Simulation summary

## Ga₄SnSb₂Se [I-4, no. 82]
HSE06 results
calculated band gap Eg: 0.50 eV

## Ba₃PbO₄ [Pmn2₁, no. 31]
HSE06 results
calculated band gap Eg: 3.27 eV

## Al₂Si₂O₇ [C2/m, no. 12]
DD-r2SCANH results
calculated band gap Eg: 9.43 eV

## AgTe5 [Cmcm]
optB86b-vdW results
exfoliation energy: 34.1 meV/Å²

## NaYMgWO₆ [Pc, no. 7]
r²SCAN results
incompressibility: 146 GPa

## Ti₄Cu₂O [Fd-3m, no. 227], (111) surface plane
r²SCAN results
remark: on the Ti side of (111), next to Ti
r2SCAN E_act for H₂_ads dissociation: 0.02 eV
DFT-r2SCAN energy of side-by-side H₂ dissociation products: -2.32 eV
H₂ dissociation TS energy (r2SCAN): -0.58 eV

## Sc₃Si₅ [P-62m, no. 189]
r²SCAN results
ρ: 3.42 g/cm3
energy relative to competing phases: 26 meV/atom
atomization energy per atom: 5.05 eV per atom
DOS at the Fermi level: 0.40 per eV per atom

## L12 Cu3Al [Pm-3m], (110) surface
r²SCAN results
specific surface energy: 1.73 J/m²

## fcc Cu
r²SCAN results
volume: 11.4 Å³ per atom
expt.: volume = 11.81 Å³/atom (diffraction)

## BeCdSn₂As₄ [I-42m, no. 121]
r2SCAN+rVV10 results
ρ: 5.53 g/cm3
energy relative to competing phases: 10 meV/atom
atomization energy per atom: 3.26 eV per atom

## RuC₄O₄ [Ibam, no. 72]
HSE06 results
calculated minimum direct energy gap: 3.14 eV

## HgP [R-3m, no. 166]
rev-vdW-DF2 results
net magnetization: 0.00 Bohr magnetons per atom

## LiMg₆ScO₈ [Fm-3m, no. 225]
HSE06 results
calculated band gap Eg: 6.66 eV

## Fe₃In₃Si₂ [P-1, no. 2], (11-1) surface plane
r²SCAN results
remark: perhaps lowered by a distortion
specific surface energy: 0.92 J/m²

## Zr₂Si [I4/mcm, no. 140], (111) surface plane
r²SCAN results
vacuum work function: 3.66 eV

## FeGa₃ [P4₂/mnm, no. 136], Pᵢ center
r²SCAN results
E_bind (single P interstitial): -1.24 eV
relaxation volume Ω_rel of an interstitial phosphorus atom: 17.3 Å³
difference in total cell magnetic moment (with minus without one interstitial P atom): 1 μ_B